Calculated properties

| compound | space group | method | remark | heat of formation [eV atom⁻¹] | experimental value |
|---|---|---|---|---|---|
| InSc3O6 | Pm | r2SCAN meta-GGA | - | -3.23 | - |
| RuRhAgAl | F-43m | SevenNet-0 (machine-learned potential) | - | -0.07 | - |
| CeOSe | F$\bar{4}$3m, no. 216 | MACE-MPA-0 (machine-learned potential) | - | -1.95 | - |
| AlBNAs | P$\bar{6}$m2, no. 187 | PBE+D3(BJ) | - | -0.17 | - |
| H2Hg2SiO5 | Imm2 | MACE-MPA-0 (machine-learned potential) | doubtful: it relaxed to a cell whose proportions differ from the given one's by over 8% | -1.35 | - |
| RbPb$_2$PBr$_2$ | P$\bar{6}$m2, no. 187 | RPBE | - | -0.88 | - |
| TaWMo$_2$P$_4$ | P$\bar{6}$m2, no. 187 | WC | - | -0.08 | - |
| TaMoCN | Cm, no. 8 | DFT (PBEsol) | - | -0.73 | - |
| In$_2$GaAlAs$_4$ | P3m1, no. 156 | DFT (PBE) | doubtful: it includes the strain energy of another functional's geometry | -0.29 | - |
| baddeleyite-type hafnium(IV) oxide | - | DFT-LDA | - | -4.02 | formation enthalpy -1145 kJ/mol (298 K, Barin thermochemical tables) |
| NaLiSe2 | P3m1 | SevenNet-l3i5 (machine-learned potential) | - | -0.84 | - |
| NiAs-type chromium(II) telluride | - | DFT-LDA | doubtful: it includes the strain energy of another functional's geometry | 0.29 | - |
| Ru$_3$NiSi$_8$ | Pmmm, no. 47 | MACE-MPA-0 (machine-learned potential) | doubtful: it relaxed to a cell whose proportions differ from the given one's by over 8% | -0.36 | - |
| ordered Sc$_{0.5}$In$_{0.5}$N | R$\bar{3}$m, no. 166 | r2SCAN meta-GGA | doubtful: it includes the strain energy of another functional's geometry | -1.05 | - |
| ordered Ga$_{0.5}$Al$_{0.5}$As | Cm, no. 8 | DFT (PBE) | - | -0.41 | - |
| TaMo$_2$ | Fmmm, no. 69 | DFT-LDA | doubtful: it includes the strain energy of another functional's geometry | -0.06 | - |